crystal	space group	system	observed	theory	remark	result
Mg<sub>6</sub>ZnAl	P-6m2, #187	-	-	r²SCAN+SOC	-	density of states within about 0.4 eV of the Fermi energy 0.350 states/eV per atom
Cu<sub>3</sub>VSSe<sub>3</sub>	R3m, #160	-	-	DD-r²SCANH	-	computed energy gap 1.9 eV
(1 0 0) Ta<sub>2</sub>Al<sub>3</sub> surface	Fdd2, #43	9.1 Å thick film	-	DFT (PBEsol)	-	work function Φ 4.3 eV
Ta<sub>2</sub>PdSe<sub>6</sub>	C2/m, #12	neutral palladium-on-selenium antisite (site 3 of 3), 27-atom supercell	-	r²SCAN+rVV10	-	average outward relaxation of the first-neighbor shell around the defect -0.002 Å; maximum atomic displacement in the host lattice 0.215 Å
CoC<sub>4</sub>N<sub>2</sub>H<sub>4</sub>Cl<sub>2</sub>	-	2D sheet	-	r²SCAN+rVV10	doubtful: the cell isn't fully relaxed	electron affinity 4.3 eV
(11-20) Sr<sub>2</sub>TeBr<sub>2</sub> surface	P-3m1, #164	4.7 Å thick film	-	HSE06 hybrid DFT	-	computed lowest direct band-gap energy E<sub>dir</sub> 3.955 eV
Pd<sub>12</sub>Ag<sub>3</sub>Cu	P4/mmm, #123	neutral palladium monovacancy (site 2 of 5), 32-atom supercell, referenced to the pure elements	-	r²SCAN+D3(BJ)-ATM	-	formation energy E<sub>f</sub> 1.3 eV
La2Al2Se	R-3m	(10-11) surface, 14.9 Å film	-	HSE06 hybrid DFT	-	computed energy gap 0.0 eV
MgHg3ZnTe5	R3m	(11-20) surface, 6.8 Å film	-	HSE06 hybrid DFT	-	average nearest-neighbour interatomic distance 2.731 Å; distance between the top and bottom atomic planes of the slab 5.073 Å; closest atom–atom distance 2.597 Å
Ba5Mg4In4	P-1	-	-	MGGAC	-	density of states within about 0.4 eV of the Fermi energy 0.754 states/eV per atom
Ag<sub>4</sub>TeO<sub>5</sub>	I4/m, #87	-	-	GAM	-	computed lowest direct band-gap energy E<sub>dir</sub> 0.291 eV
Cu2HgGeS3Se	Cm	(010) surface, 7.8 Å film	-	HISS	-	computed energy gap 2.5 eV
(0001) Fe<sub>3</sub>Co<sub>4</sub>Ge<sub>2</sub> surface	P-3m1, #164	14.8 Å thick film	-	PET-OMat-S (machine-learned potential)	-	specific surface energy 2.2 J/m2
Cd<sub>4</sub>Zn<sub>3</sub>SeTe<sub>6</sub>	R3m, #160	neutral cadmium monovacancy (site 1 of 4), 42-atom supercell, referenced to the pure elements	-	SOGGA	doubtful: it includes the strain energy of another functional's geometry	formation energy E<sub>f</sub> 2.4 eV
stibnite Sb2S3	Pnma	Pb substituting for Sb (3-fold site), 1 in 16	-	r²SCAN+D3(BJ)	-	cell length a 11.45 Å; b-axis lattice constant 3.816 Å; cell length c 11.26 Å; mean distance between the dopant and its 3 nearest neighbours 2.804 Å; volume change per atom -0.012 %
uranium trisilicide	Pm-3m, #221	-	a = 4.035 Å (Cu3Au type)	r2SCAN meta-GGA	-	cell length a 4.007 Å
(0 1 0) FeAuSb<sub>4</sub> surface	P2<sub>1</sub>/c, #14	12.8 Å thick film	-	r2SCAN meta-GGA	-	net magnetization 0.2 μB per atom
(1 1 0) MgCdSSe surface	Pmn2<sub>1</sub>, #31	10.8 Å thick film	-	rev-vdW-DF2	-	computed lowest direct band-gap energy E<sub>dir</sub> 1.914 eV
alpha-tungsten diphosphide	-	-	a = 8.49, b = 3.162, c = 7.456 Å (alpha, monoclinic OsGe2-type, single crystal, single-crystal X-ray diffraction, on the paper's own axes), density = 9.3 g/cm³ (α)	r2SCAN meta-GGA	-	cell length a 8.483 Å; b-axis lattice constant 3.190 Å; cell length c 7.474 Å; theoretical density 9.252 g/cm^3; average nearest-neighbour interatomic distance 2.386 Å; lattice angle β of the conventional cell 119.3 °
Pt<sub>3</sub>Cu<sub>4</sub>Pb	P-1, #2	-	-	HISS	-	density of states within about 0.4 eV of the Fermi energy 0.213 states/eV per atom
CsHg2GaSe4	I222	(001) surface, 4.6 Å film	-	HSE06 hybrid DFT	-	ionisation energy 6.0 eV
Mg<sub>2</sub>Cd<sub>3</sub>HgTe<sub>6</sub>	P-4m2, #115	beryllium-for-magnesium substitution, on 1 of 8 sublattice sites	-	HSE06 hybrid DFT	-	computed largest gap near E<sub>F</sub> 1.554 eV; computed E<sub>LUMO</sub> − E<sub>HOMO</sub> 1.554 eV
Ba3STeSe	P2/m, #10	-	-	DFT (PBEsol)	-	V/N 36 Å3/atom
Sn<sub>2</sub>OFBr	Cmme, #67	-	-	r²SCAN+D3(BJ)-ATM	-	direction-averaged hole mass m<sub>h</sub> (harmonic mean) 1.427 m₀